DFT results

| crystal | space group | case | measured | theory | remark | result |
|---|---|---|---|---|---|---|
| eta-MgZn2 | P63/mmc | - | formation enthalpy = -32.7 kJ/mol (298 K, tin solution calorimetry) | LDA | doubtful: it includes the strain energy of another functional's geometry | formation energy -0.14 eV/atom |
| fluorite-type Sn₂Pt | - | (111) surface plane, d_slab = 11.3 Å | - | LDA | - | work function 4.38 eV |
| ordered Mg₀.₅Zn₀.₅O | R3m | (112̄0) surface plane, d_slab = 8.1 Å | Mg0.5Zn0.5O (alloy): band gap = 4.5 eV (film) | r2SCAN+rVV10 | - | calculated band gap 2.26 eV |
| SnMgO₂I₂ | Pmm2 | two-dimensional crystal, thickness 1 layer | - | PBE+D3 | doubtful | work function 5.69 eV |